Computed values

* ordered Ga0.5Al0.5As0.5Sb0.5(11-20) [P3m1], 4.2 Å thick: DFT-r2SCAN (remark: doubtful: it includes the strain energy of another functional's geometry) surface energy γ 0.46 J/m²
* BN [F-43m]: PBE0@PBE calculated lowest direct band-gap energy E_dir 11.33 eV; vs expt.: BN (hexagonal (h-BN), P63/mmc): smallest direct gap 6.45 eV (film, doped, 300 K, photocurrent excitation spectroscopy)
* Ga2AlInO6 [R3]: PBE+D3 formation energy per atom -2.06 eV atom⁻¹
* ordered Sc0.4In0.2Al0.4N [R3m], Zn replacing Al (Zn_Al) (site 2 of 2), 1/8 substitution: AM05 (remark: doubtful: it includes the strain energy of another functional's geometry) substitution energy E_sub 3.61 eV